First-principles data

| Formula | Symmetry | Case | Method | Result | measured |
|---|---|---|---|---|---|
| full-Heusler TaRu2Al | - | under 10 GPa pressure | GGA-PBE | lattice constant a 6.105 Å; mass density 11.97 g/cc; mean distance to the closest neighbouring atom 2.644 Å; minimum distance from Ta to its nearest neighbors 2.644 Å; maximum first-shell bond length around tantalum 2.644 Å; relative volume change -3.722 % | TaRu2Al (Fm-3m) at ambient pressure: a = 6.13 Å (powder X-ray diffraction) |
| NaLaZr2O6 | Amm2 | - | r²SCAN | lattice constant a 8.310 Å; b-axis lattice constant 5.778 Å; length of lattice vector c 5.856 Å; mass density 5.200 g/cc; mean distance to the closest neighbouring atom 2.134 Å; shortest distance between zirconium and a neighbouring atom 2.035 Å | - |
| Cu3Fe3SSe5 | P3m1 | - | rev-vdW-DF2 | lattice constant a 3.826 Å; length of lattice vector c 18.14 Å; mass density 5.671 g/cc; mean distance to the closest neighbouring atom 2.333 Å; minimum distance from Se to its nearest neighbors 2.331 Å; maximum first-shell bond length around selenium 2.564 Å | - |
| InBCO | - | nanosheet | GGA-PBEsol | lattice constant a 2.983 Å; mean distance to the closest neighbouring atom 1.881 Å; thickness between the outermost atoms 3.394 Å | - |
| ZrTi4Nb3N8 | R3m | +1% uniaxial strain along [0001] | DFT-LDA | lattice constant a 3.014 Å; length of lattice vector c 60.34 Å; mass density 7.066 g/cc; mean distance to the closest neighbouring atom 2.125 Å; minimum distance from N to its nearest neighbors 2.085 Å; maximum first-shell bond length around nitrogen 2.231 Å | - |
| Hf3CN2 | C2/m | -2% biaxial strain in the (001) plane | r²SCAN | lattice constant a 16.39 Å; b-axis lattice constant 3.155 Å; length of lattice vector c 5.627 Å; mass density 13.92 g/cc; mean distance to the closest neighbouring atom 2.224 Å; minimum distance from Hf to its nearest neighbors 2.213 Å | - |
| SrAl2TiO6 | R32 | under 6 GPa pressure | r²SCAN | lattice constant a 5.148 Å; length of lattice vector c 12.74 Å; mass density 4.862 g/cc; mean distance to the closest neighbouring atom 1.901 Å; minimum distance from Ti to its nearest neighbors 1.910 Å; maximum first-shell bond length around titanium 1.910 Å | - |
| MnVO3F2 | P21/m | - | PBE+U | lattice constant a 3.234 Å; b-axis lattice constant 11.12 Å; length of lattice vector c 5.563 Å; β (conventional cell) 104.0 ° | - |
| NiPS3 | C2/m | +1% biaxial strain in the (001) plane | r2SCAN+rVV10 | lattice constant a 5.857 Å; b-axis lattice constant 10.15 Å; length of lattice vector c 6.604 Å; mass density 3.292 g/cc; mean distance to the closest neighbouring atom 2.120 Å; minimum distance from P to its nearest neighbors 2.035 Å | NiPS3 (monoclinic layered, C2/m): a = 5.815, b = 10.087, c = 6.627 Å (powder XRD, on the paper's own axes) |
| In2SeS | Pm | -1% uniaxial strain along [100] | PBE+D3(BJ) | lattice constant a 6.778 Å; b-axis lattice constant 3.973 Å; length of lattice vector c 8.549 Å; mass density 5.115 g/cc; mean distance to the closest neighbouring atom 2.565 Å; minimum distance from Se to its nearest neighbors 2.647 Å | - |
| Al5P4As | Imm2 | uniaxial [100] strain of -2% | GGA-PBEsol | lattice constant a 3.822 Å; b-axis lattice constant 19.50 Å; length of lattice vector c 5.562 Å; mass density 2.674 g/cc; mean distance to the closest neighbouring atom 2.369 Å; minimum distance from As to its nearest neighbors 2.421 Å | - |
| InAlP2 | P3m1 | - | GGA-PBEsol | lattice constant a 4.009 Å; length of lattice vector c 19.68 Å; mass density 3.705 g/cc; mean distance to the closest neighbouring atom 2.427 Å; minimum distance from In to its nearest neighbors 2.496 Å; maximum first-shell bond length around indium 2.546 Å | - |
| V2Al | P42/mnm | -2.4% (001) biaxial strain | GGA-PBE | lattice constant a 9.167 Å; length of lattice vector c 4.849 Å; mass density 5.252 g/cc; mean distance to the closest neighbouring atom 2.470 Å; minimum distance from Al to its nearest neighbors 2.520 Å; maximum first-shell bond length around aluminum 2.871 Å | - |
| GdAg3P3 | Cmcm | - | PBE+U | lattice constant a 4.182 Å; b-axis lattice constant 7.292 Å; length of lattice vector c 19.50 Å | - |
| Bi2TeSe | P3m1 | uniaxial [11-20] strain of +1.5% | PBE+D3(BJ) | lattice constant a 4.324 Å; length of lattice vector c 22.98 Å; mass density 8.285 g/cc; mean distance to the closest neighbouring atom 3.014 Å; minimum distance from Bi to its nearest neighbors 2.892 Å; maximum first-shell bond length around bismuth 3.369 Å | - |
| Heusler Ni2MnSn | Fm-3m | - | GGA-PBE | lattice constant a 6.058 Å; mass density 8.693 g/cc; mean distance to the closest neighbouring atom 2.623 Å | a = 6.048 Å (L2_1 (Heusler)) |
| Hf3Mo3C2N4 | P-3m1 | under 20 GPa pressure | r²SCAN | lattice constant a 2.996 Å; length of lattice vector c 16.51 Å; mass density 11.69 g/cc; mean distance to the closest neighbouring atom 2.196 Å; minimum distance from N to its nearest neighbors 2.182 Å; maximum first-shell bond length around nitrogen 2.246 Å | - |
| Ba2Ca2MnF10 | C2/m | - | PBE+U | lattice constant a 19.72 Å; b-axis lattice constant 6.681 Å; length of lattice vector c 7.964 Å; β (conventional cell) 110.5 ° | - |
| monoclinic InGaO3 | C2/m | +1.6% biaxial strain in the (001) plane | GGA-PBEsol | lattice constant a 13.21 Å; b-axis lattice constant 3.284 Å; length of lattice vector c 5.963 Å; mass density 6.107 g/cc; mean distance to the closest neighbouring atom 1.910 Å; minimum distance from In to its nearest neighbors 2.114 Å | - |
| BaRbFe4As4 | Cmmm | ferromagnetic configuration | GGA-PBE | lattice constant a 5.449 Å; b-axis lattice constant 13.56 Å; length of lattice vector c 5.450 Å; mass density 6.153 g/cc; mean distance to the closest neighbouring atom 2.547 Å | - |
| Sr2HfTiO6 | Amm2 | - | GGA-PBEsol | lattice constant a 7.906 Å; b-axis lattice constant 5.686 Å; length of lattice vector c 5.733 Å; mass density 6.413 g/cc; mean distance to the closest neighbouring atom 2.063 Å | - |
| CoPdTe4 | P2/m | -1.6% (001) biaxial strain | DFT-LDA | lattice constant a 5.056 Å; b-axis lattice constant 3.775 Å; length of lattice vector c 6.864 Å; mass density 8.569 g/cc; mean distance to the closest neighbouring atom 2.527 Å; minimum distance from Co to its nearest neighbors 2.498 Å | - |
| Nb2VN3 | Cm | uniaxial [001] strain of +2% | GGA-PBE | lattice constant a 7.513 Å; b-axis lattice constant 2.892 Å; length of lattice vector c 5.858 Å; mass density 7.461 g/cc; mean distance to the closest neighbouring atom 2.165 Å; minimum distance from V to its nearest neighbors 2.155 Å | - |
| Y2Sc3N5 | C2/m | -0.75% (001) biaxial strain | GGA-PBEsol | lattice constant a 10.25 Å; b-axis lattice constant 4.620 Å; length of lattice vector c 7.304 Å; mass density 5.151 g/cc; mean distance to the closest neighbouring atom 2.250 Å; minimum distance from Y to its nearest neighbors 2.311 Å | - |